crystal & space group & system & experiment & functional & remark & result \\
\hline
CrPdNi4 & F-43m & - & - & DFT-PBEsol & not the ground state & stiffness matrix element C44 99.52 GPa; largest atomic spin magnetic moment 2.324 μB; VRH Poisson's ratio 0.295; v$_L$ (polycrystal) 5.707 km s⁻¹; transverse sound velocity v$_t$ of the polycrystalline aggregate 3.076 km s⁻¹; Debye characteristic temperature from elastic data 452.4 K \\
Nb$_3$Mo$_2$Rh & P4/mmm, #123 & - & - & r²SCAN+SOC & - & volume per atom 16.5 Å³/atom \\
Li2ScBS4 & I-4 & - & - & DFT-r2SCAN & without LO-TO splitting & maximum zone-center phonon frequency (no LO-TO splitting) 583 cm⁻¹ \\
8H-SiC & - & +1.5% strain applied along the [1$\bar{1}$00] axis & unstrained SiC (8-layer polytype, P63mc): volume = 10.34 Å³/atom (diffraction) & Tersoff (force field) & - & volume per atom 10.5 Å³/atom \\
CdP$_2$ & Pna2$_1$, #33 & +2.4% (001) biaxial strain & - & DFT-r2SCAN & - & minimum optical phonon frequency ω$_{min}$ at the Γ point (imaginary modes negative) 56.88 cm⁻¹ \\
In$_4$PAsSb$_2$ & R3m, #160 & at 1.5 gigapascals & - & DFT-PBEsol & - & volume per atom 29.7 Å³/atom \\
Cd$_7$S$_5$Se$_2$ & R3m, #160 & - & - & DFT-HSE06 & - & calculated direct gap E$_g$,dir 1.653 eV \\
CaB2O4 & Cccm & - & - & DFT-HSE06 & doubtful & m$_h$* (harmonic average over directions) 1.331 m_0 \\
ZrSiO4 & I-4m2 & - & ZrSiO4 (I41/amd): volume = 10.93 Å³/atom (diffraction) & DFT-PBEsol & - & volume per atom 11.4 Å³/atom \\
ScNiGe & P6$_3$mc, #186 & - & - & DFT-HSE06 & doubtful: it includes the strain energy of another functional's geometry & heat of formation -0.82 eV atom⁻¹ \\
Cu$_2$Ni$_3$Sn$_2$ & R$\bar{3}$m, #166 & in the unit cell of Au$_2$Ni$_3$Sn$_2$ & - & DFT-r2SCAN & - & phonon resistivity ρ$_{ph}$ perpendicular to c at T = 300 K 16.55 μΩ·cm; phonon-limited electrical resistivity ρ$_c$ at 300 K 38.83 μΩ·cm; electron-phonon coupling strength λ 0.485; electron mean free path λ (300 K) 5.754 nm \\
Pb$_2$MgSSe$_2$ & Imm2, #44 & - & - & r²SCAN+SOC & - & m$_h$* (harmonic average over directions) 0.213 m_0 \\
LiTlS$_2$ & P$\bar{4}$m2, #115 & - & - & DFT-r2SCAN & - & density ρ 4.851 g/cm³; average nearest-neighbor distance ⟨d$_{NN}$⟩ 2.453 angstrom; a-axis lattice constant 4.063 angstrom; c 5.712 angstrom; average of the 4 shortest interatomic distances from the Tl site 2.548 angstrom \\
TiSi2-type TiGe$_2$ & - & -1% (001) biaxial strain & - & DFT (LDA) & without LO-TO splitting & maximum zone-center phonon frequency (no LO-TO splitting) 322 cm⁻¹ \\
CsRbInBr$_5$ & Pmmm, #47 & - & - & PBEsol+D3(BJ) & - & heat of formation -1.59 eV atom⁻¹ \\
Ga$_3$AlAsN$_3$ & Pm, #6 & - & - & DFT-r2SCAN & - & electronic DOS in a window of about ±0.2 eV centered on the Fermi energy 0.067 states/eV per atom \\